Simulation summary

Calculations on Sn<sub>2</sub>ZrS<sub>3</sub>Se<sub>3</sub> (space group No. 156) (at 2 GPa) with r2SCAN+D3(BJ) (remark: without LO-TO splitting) yield an ω<sub>max</sub>(Γ) of 348 1/cm.

Calculations on Rb2Au2HfS4 (space group C222) with DFT-PBEsol (remark: without LO-TO splitting) yield an ω<sub>max</sub>(Γ) of 354 1/cm.

Calculations on Hf<sub>2</sub>TiC<sub>3</sub> (space group No. 139) with hybrid DFT (HSE06) (remark: without LO-TO splitting) yield an ω<sub>max</sub>(Γ) of 728 1/cm.

With DFT-PBEsol, we obtain for MgPdCuGa (space group No. 216) (remark: without LO-TO splitting) an ω<sub>max</sub>(Γ) of 287 1/cm.

With PET-OMat-S (machine-learned potential), we obtain for Pb<sub>4</sub>CaTe<sub>5</sub> (space group No. 139) (remark: without LO-TO splitting) an ω<sub>max</sub>(Γ) of 154 1/cm.

With DFT-PBEsol, we obtain for InGaN2 (space group R3m) (remark: without LO-TO splitting) an ω<sub>max</sub>(Γ) of 682 1/cm.

Calculations on FeCuS (space group No. 129) with DFT (r2SCAN) (remark: without LO-TO splitting) yield an ω<sub>max</sub>(Γ) of 407 1/cm.

Calculations on In<sub>7</sub>P<sub>3</sub>As<sub>4</sub> (space group No. 160) with PET-OMAD-S (machine-learned potential) (remark: without LO-TO splitting) yield an ω<sub>max</sub>(Γ) of 320 1/cm.

With DFT (r2SCAN), we obtain for ordered AlP<sub>0.8</sub>Sb<sub>0.2</sub> (space group No. 82) (-3% biaxial strain in the (001) plane) (remark: without LO-TO splitting) an ω<sub>max</sub>(Γ) of 450 1/cm.

With hybrid DFT (HSE06), we obtain for Ba<sub>4</sub>PBiO (space group No. 107) (remark: without LO-TO splitting) an ω<sub>max</sub>(Γ) of 285 1/cm.

Calculations on Nb<sub>4</sub>Mn (space group No. 87) (+3% biaxial strain in the (001) plane) with hybrid DFT (HSE06) (remark: without LO-TO splitting) yield an ω<sub>max</sub>(Γ) of 237 1/cm.

Calculations on CaLaZn<sub>3</sub>In (space group No. 156) (on the lattice of BaLaZn3In) with MACE-MPA-0 (machine-learned potential) (remark: without LO-TO splitting) yield an ω<sub>max</sub>(Γ) of 141 1/cm.

With DFT (r2SCAN), we obtain for CsBe<sub>4</sub>P<sub>3</sub> (space group No. 123) (-1% uniaxial strain along [100]) (remark: without LO-TO splitting) an ω<sub>max</sub>(Γ) of 621 1/cm.

Calculations on MnGaGe (space group P4/nmm) (-3.6% biaxial strain in the (100) plane, other dimensions held) with DFT (r2SCAN) (remark: without LO-TO splitting) yield an ω<sub>max</sub>(Γ) of 290 1/cm.

Calculations on 3R-NbS<sub>2</sub> with GFN1-xTB (tight binding) (remark: doubtful: it relaxed to a cell whose proportions differ from the given one's by over 8%; without LO-TO splitting) yield an ω<sub>max</sub>(Γ) of 341 1/cm. In experiments on it, the highest zone-centre phonon is 450 cm⁻¹ (3-layer polytype, Raman spectroscopy).

Calculations on ordered CuAlSe<sub>0.5</sub>S<sub>0.5</sub>Te (space group No. 5) (-1.5% uniaxial strain along [010]) with DFT (r2SCAN) (remark: without LO-TO splitting) yield an ω<sub>max</sub>(Γ) of 385 1/cm.

With SevenNet-l3i5 (machine-learned potential), we obtain for HgHfPd (space group P4/nmm) (remark: without LO-TO splitting) an ω<sub>max</sub>(Γ) of 157 1/cm.

With DFT-PBEsol, we obtain for Al<sub>2</sub>C<sub>3</sub>N<sub>6</sub> (space group No. 167) (remark: without LO-TO splitting) an ω<sub>max</sub>(Γ) of 2280 1/cm.

With DFT-PBEsol, we obtain for YNiP<sub>2</sub> (space group No. 119) (remark: without LO-TO splitting) an ω<sub>max</sub>(Γ) of 389 1/cm.

Calculations on ordered In<sub>0.75</sub>Al<sub>0.25</sub>P<sub>0.5</sub>Sb<sub>0.5</sub> (space group No. 156) (on the lattice of Ga3AlP2Sb2) with DFT (r2SCAN) (remark: without LO-TO splitting) yield an ω<sub>max</sub>(Γ) of 476 1/cm.

With DFT-PBEsol, we obtain for MgGa<sub>2</sub>Ge (space group No. 123) (remark: without LO-TO splitting) an ω<sub>max</sub>(Γ) of 221 1/cm.

Calculations on Sc<sub>2</sub>O<sub>3</sub> (space group No. 12) with DFT (r2SCAN) (remark: without LO-TO splitting) yield an ω<sub>max</sub>(Γ) of 677 1/cm. Experimentally, Sc2O3 (Ia-3) has a highest zone-centre phonon of 669 cm⁻¹ (powder, Raman).

Calculations on Mn<sub>4</sub>Co<sub>3</sub>Ni (space group No. 123) with MACE-MPA-0 (machine-learned potential) (remark: without LO-TO splitting) yield an ω<sub>max</sub>(Γ) of 259 1/cm.

Calculations on W2InGaO8 (space group Imm2) with DFT (r2SCAN) (remark: without LO-TO splitting) yield an ω<sub>max</sub>(Γ) of 771 1/cm.

With DFT-PBEsol, we obtain for SnO<sub>2</sub> (space group No. 12) (remark: without LO-TO splitting) an ω<sub>max</sub>(Γ) of 855 1/cm. As measured, SnO2 (rutile, P42/mnm) has a highest zone-centre phonon of 776 cm⁻¹ (B2g Raman).

Calculations on Ti<sub>6</sub>O (space group No. 162) (-2% uniaxial strain along [11-20]) with GFN1-xTB (tight binding) (remark: without LO-TO splitting) yield an ω<sub>max</sub>(Γ) of 317 1/cm.

Calculations on ordered InAl<sub>0.5</sub>Ga<sub>0.5</sub>BP<sub>3</sub> (space group No. 1) with PET-OMat-S (machine-learned potential) (remark: without LO-TO splitting) yield an ω<sub>max</sub>(Γ) of 682 1/cm.

With DFT (r2SCAN), we obtain for K4ZnSb2 (space group R-3m) (+2% biaxial strain in the (10-10) plane, other dimensions held) (remark: without LO-TO splitting) an ω<sub>max</sub>(Γ) of 276 1/cm.

Calculations on ordered InAs<sub>0.8</sub>Sb<sub>0.2</sub> (space group No. 82) with PET-OMat-S (machine-learned potential) (remark: without LO-TO splitting) yield an ω<sub>max</sub>(Γ) of 205 1/cm.

Calculations on RbPBr<sub>6</sub> (space group No. 12) (+3% biaxial strain in the (001) plane, other dimensions held) with DFT (LDA) (remark: without LO-TO splitting) yield an ω<sub>max</sub>(Γ) of 354 1/cm.

With r2SCAN+D3(BJ)-ATM, we obtain for Rb<sub>2</sub>AgRhH<sub>6</sub> (space group No. 164) (remark: without LO-TO splitting) an ω<sub>max</sub>(Γ) of 1833 1/cm.

Calculations on PbCl<sub>4</sub> (space group No. 15) (at 3 GPa) with HSE06+D3(BJ) (remark: without LO-TO splitting) yield an ω<sub>max</sub>(Γ) of 365 1/cm.